With an estimate of Eu²⁺'s light (r²SCAN+U ΔSCF and a learned potential's force constants), we obtain for Ba3 P4 Rb6 S16 in P-42m (site: Ba1) an estimated Stokes shift of Eu²⁺ of 0.26 eV and an estimated width of Eu²⁺'s emission band at 300 K of 200 meV.